Computed values

compound	space group	system	method	remark	ionisation energy [eV]	observed
(010) orthorhombic V2ZnO6 surface	Pbcn	-	r2SCAN	-	8.49	-
rock-salt CdS	Fm-3m	(100) surface	r2SCAN	-	5.45	CdS (P63mc): ionisation energy = 7.26 eV (photoemission)
BaLa2MgO5	Immm	(013) surface	r2SCAN	-	4.69	-
LiNbN2	Pnma	(010) surface	r2SCAN	-	5.38	-
(100) orthorhombic Sc2BaTe4 surface	Pnma	-	r²SCAN+rVV10	-	4.21	-
GaGeO3	C2/c	(11-1) surface	r2SCAN	-	5.67	-
(21-34) rhombohedral RhLa3O6 surface	R-3	-	r2SCAN	-	2.96	-
(111) triclinic Zr3Er4O12 surface	P-1	-	r2SCAN	4f levels left out	6.41	-
(110) half-Heusler MgLiSb surface	F-43m	-	r²SCAN+rVV10	-	4.63	-
(10-10) 2H-ScCuO2 surface	-	-	r²SCAN+U+rVV10	-	5.34	-
MgMnB2O5	P-1	(10-2) surface	r2SCAN	-	4.82	-
(100) orthorhombic SbAsSe3 surface	Pnma	-	r²SCAN+rVV10	-	5.29	-